Compound, Space group, System, Theory, Remark, Result, experimental value
BeBr2, Pca21, -, rev-vdW-DF2, -, volume 24 Å³/atom, BeBr2 (Ibam): volume 26.77 Å³/atom (diffraction)
BrCr2ISe2, #44, -, r2SCAN+rVV10, the magnetic order is undecided, largest atomic moment 2.98 μB; magnetisation 0.46 T; lead of parallel spins over the best other order 0.0 meV per magnetic atom, -
GaOPZn, #4, -, r2SCAN+rVV10, -, calculated band gap 0.9 eV, -
BiF6Mn, #12, -, r2SCAN+U+rVV10, -, formation energy -2.6 eV/atom, -
Hg3Cd4Te6I2, Cm, -, r2SCAN+rVV10, -, shear modulus 9.7 GPa; Young's modulus 25.9 GPa, -
Sr3Fe2B4C4AsP, Aea2, "double counting: fixed, bands: pbesol, kelvin: 600", "PBEsol+DMFT at 600 K with a fixed double counting, paramagnetic", -, "paramagnet's gap by DMFT 0.0 eV; mass enhancement by DMFT 2.13; electronic heat capacity coefficient γ by DMFT, per formula unit 16.7 mJ/(mol K²); paramagnet's largest lasting local moment along one axis by DMFT 0.89 μB; largest instantaneous local moment along one axis by DMFT 2.01 μB", -
ScVF6, Fm-3m, -, r2SCAN+U, not an altermagnet, spin polarisation of a current along its best direction 0.00 %; largest altermagnetic splitting 0.00 eV; mean altermagnetic splitting 0.000 eV, -
LiB2C5N, Imm2, -, r2SCAN, -, density 2.01 g/cm³; energy above competing phases 65 meV/atom; cohesive energy 6.70 eV/atom, -
Hf2N4Ti, #62, -, r2SCAN, -, volume 11 Å³/atom, -
CO6SnZn2, #2, -, r2SCAN+rVV10, -, volume 10 Å³/atom, -
Pt2Se, #129, -, r2SCAN+rVV10, -, volume 18 Å³/atom, -
SnC (tin carbide), #164, -, r2SCAN+rVV10, the magnetic order is undecided, net magnetic moment 0.0 μB/atom, -
Mn3MoNbP5, #26, -, r2SCAN+rVV10, -, density 5.83 g/cm³; energy above competing phases 51 meV/atom; cohesive energy 4.77 eV/atom; states at Fermi level 0.43 per eV per atom, -
Ba2CuHgO4 (Hg1201), #123, (102) slab, r2SCAN, -, surface energy 0.7 J/m2, -
CaCoTe4Zn2, #166, -, r2SCAN, the magnetic order is undecided, net magnetic moment 0.0 μB/atom, -
BaZr(BO3)2 (barium zirconium borate), #148, -, r2SCAN+rVV10, -, bulk modulus 102 GPa, -